First-principles data

rock salt NbC in No. 225 (at 3 GPa) was studied in PET-MAD-S 1.6 (machine-learned potential) (remark: without LO-TO splitting), where its top zone-centre optical mode equals 421 cm^-1. Experimentally, NbC (Fm-3m) at ambient pressure has a zone-centre TO phonon of 17 THz, or 567 cm⁻¹ (zone-centre optical mode, TO and LO not distinguished).

Within DFT (r2SCAN), NbWSi4 in No. 12 is found to have a minimum distance from Si to its nearest neighbors of 2.628 Å and a maximum first-shell Si–neighbour separation r_max of 2.696 Å.

Within DFT (PBE), Fe2GaO4 in No. 74 (+1.2% biaxial strain in the (001) plane) is found to have a V/N of 10.8 Å³ per atom.

Sc2InN3 in No. 12 (-1.6% biaxial strain in the (001) plane) was studied in DFT (LDA), where its harmonic mean of the directional hole effective masses equals 0.452 m₀ and its mean in-plane stress σ_∥ (positive = tensile) equals -7.576 GPa.

PbMg2I6 in No. 160 (-0.8% uniaxial strain along [0001]) was studied in PBE+D3(BJ), where its conduction-band effective mass equals 0.62 m₀.

Within DFT (PBE), Mg2TiSiO6 in No. 146 (+2.4% uniaxial strain along [11-20], other dimensions held) is found to have a computed energy band gap of 3.32 eV.

Pb4C3Ge in No. 115 was studied in PET-OMAD-S (machine-learned potential) (remark: without LO-TO splitting), where its top zone-centre optical mode equals 489 cm^-1.

FeRu in P4/mmm (-1% uniaxial strain along [100]) was studied in DFT (PBEsol) (remark: doubtful), where its lattice parameter c equals 3.562 Å, its density equals 11.18 g cm⁻³, its mean nearest-neighbour distance equals 2.538 Å, its minimum distance from Fe to its nearest neighbors equals 2.538 Å, its maximum first-shell Fe–neighbour separation r_max equals 2.571 Å and its avg. transverse strain ε_T equals 0.251 %.

Within PBE+D3(BJ), WS2 in No. 194 (+4.5% biaxial strain in the (0001) plane, other dimensions held) is found to have a computed energy band gap of 0.46 eV. Measurements on unstrained WS2 (P63/mmc) find a band gap of 1.35 eV (indirect).

Within DFT (PBE), a freestanding sheet of ordered Mo0.25W0.75Se1.5Te0.5 (+1% uniaxial strain in its plane, at right angles to a shortest lattice vector) is found to have a strain energy of 1.053 meV per atom and a uniaxial membrane stress (negative in compression) of 1.008 N/m.

Within DFT (PBEsol), Lu2CH2 in I-4m2 is found to have a conduction-band effective mass of 1.62 m₀.

ordered Sn1.5Si1.5Ge2C in No. 25 (+2% biaxial strain in the (100) plane) was studied in DFT (PBEsol), where its electronic DOS in a window of about ±0.4 eV centered on the Fermi energy equals 0.196 states/eV per atom, its strain energy equals 6.268 meV per atom and its mean in-plane stress σ_∥ (positive = tensile) equals 2.308 GPa.

ordered Mg0.5Zn0.5O in No. 166 (+1.5% biaxial strain in the (0001) plane) was studied in revTPSS, where its computed energy band gap equals 2.29 eV. As measured, Mg0.5Zn0.5O (alloy, P63mc) has a band gap of 4.5 eV (film).

Within PBE+U, Gd5Mn2C6 in No. 166 is found to have a net magnetization of 2.74 μB/atom.

B20 RuSi was studied in DFT (r2SCAN), where its density equals 8.219 g cm⁻³, its mean nearest-neighbour distance equals 2.380 Å, its a equals 4.708 Å and its average distance from the Ru site to its 13 nearest neighbors equals 2.694 Å. Measurements on it find a density of 8.25 g/cm³ (FeSi type) and a = 4.703 Å (FeSi type).

Within DFT (PBE), LaYTa2O8 in P2 is found to have a V/N of 13.3 Å³ per atom.

Sn2GeSe3 in P-3m1 (-3% biaxial strain in the (10-10) plane) was studied in PET-OMAD-S (machine-learned potential), where its V/N equals 24.0 Å³ per atom.

In2YAlN4 in No. 6 was studied in DFT (PBEsol), where its bulk modulus equals 139 GPa.

Within DFT (LDA), Cs2FBr in No. 123 is found to have a V/N of 36.2 Å³ per atom.

Within DFT (PBE), BaHgPb in No. 12 (+4.5% biaxial strain in the (001) plane, other dimensions held) is found to have a strain energy of 26.60 meV per atom and a mean in-plane stress σ_∥ (positive = tensile) of 2.362 GPa.

Within PBE+D3(BJ), CdMgBr2I2 in Pmm2 is found to have an a of 4.225 Å, a unit cell dimension b of 4.234 Å, a lattice parameter c of 12.02 Å, a density of 4.248 g cm⁻³ and a mean nearest-neighbour distance of 2.651 Å.

Within DFT (PBEsol), ordered Sn0.5Si0.5O2 in No. 65 (remark: without LO-TO splitting) is found to have a top zone-centre optical mode of 826 cm^-1.

Within r2SCAN+rVV10, ordered Sc0.875Al0.125N in No. 12 (+1.5% uniaxial strain along [010]) is found to have a computed E_g^dir of 1.222 eV.

Within PBE+D3(BJ), CaB2I8 in No. 164 is found to have a density of 3.913 g cm⁻³, a mean nearest-neighbour distance of 2.320 Å, an a of 7.695 Å, a lattice parameter c of 8.912 Å and an average distance from the Ca site to its 6 nearest neighbors of 3.131 Å.